Calculated properties

* monoclinic NiPtGe2 (space group P2_1/m, No. 11), +1.5% biaxial strain in the (001) plane: DFT (PBEsol) volume 14.9 Å³ per atom
* trigonal Ga3AlPb4Si4H4 (space group P3m1, No. 156): DFT (PBE) (remark: doubtful: it includes the strain energy of another functional's geometry) formation energy 0.27 eV per atom
* tetragonal OsTaBa2O6 (space group P4/mmm, No. 123): DFT-LDA (remark: doubtful) net magnetic moment 0.00 μB per atom
* spinel cadmium aluminate: SevenNet-l3i5 (machine-learned potential) formation energy -2.44 eV per atom [experimental value: formation enthalpy -1917 kJ/mol (298 K, Kubaschewski's thermochemical tables)]
* tetragonal Pt3Co3Fe2 (space group P-4m2, No. 115): EAM (force field) elastic constant C44 88.69 GPa
* anatase-type zirconium dioxide (space group I4_1/amd, No. 141), +1% uniaxial strain along [001], other dimensions held: DFT (PBEsol) energy relative to the unstrained cell 0.773 meV/atom, uniaxial stress, positive in tension 2.164 GPa
* monoclinic magnesium metagermanate (MgGeO3) (space group C2/m, No. 12), +1.5% uniaxial strain along [100], other dimensions held: AM05 calculated band gap 2.67 eV [experimental value: unstrained MgGeO3 (Pbca): optical gap 5.68 eV (polycrystal, 295 K, diffuse reflectance)]
* Mo2AlC MAX phase (space group P63/mmc), at 3 GPa: RPBE density of states within about 0.2 eV of the Fermi level 0.492 states/eV per atom
* hexagonal VMoSe4 (space group P-6m2, No. 187): PBE+D3(BJ) density 6.573 g/cm³, mean distance to the nearest neighbour 2.504 Å, lattice constant a 3.285 Å, lattice constant c 12.51 Å, mean distance from the Se site to its 3 nearest neighbours 2.504 Å
* KTaO3 (space group Cmcm): DFT (PBE) volume 20.6 Å³ per atom [experimental value: KTaO3 (Pm-3m): volume 12.69 Å³/atom (298 K, diffraction)]
* rhombohedral B2NP (space group R-3m, No. 166): DFT-LDA density of states within about 0.2 eV of the Fermi level 0.251 states/eV per atom, mean Fermi velocity 9.883 10⁵ m/s
* trigonal Bi2LaLi3 (space group P-3m1, No. 164), +2% biaxial strain in the (0001) plane, other dimensions held: DFT (PBEsol) (remark: without LO-TO splitting) highest zone-center phonon frequency 335 cm⁻¹
* hexagonal MoW3Se8 (space group P-6m2, No. 187): DFT-LDA (remark: doubtful: it includes the strain energy of another functional's geometry) formation energy -0.64 eV per atom
* rhombohedral NbZrCN (space group R3m, No. 160): r2SCAN meta-GGA density of states within about 0.2 eV of the Fermi level 0.327 states/eV per atom, mean Fermi velocity 6.703 10⁵ m/s
* Ni4GeSi (space group P-6m2): r2SCAN meta-GGA (remark: doubtful: it includes the strain energy of another functional's geometry) formation energy -0.35 eV per atom
* rhombohedral HfTiCN (space group R3m, No. 160), +2.25% shear strain between [1-100] and [0001]: DFT (PBEsol) mean distance to the nearest neighbour 2.162 Å, shortest distance from Ti to its first shell of neighbours 2.141 Å, longest distance from Ti to its first shell of neighbours 2.209 Å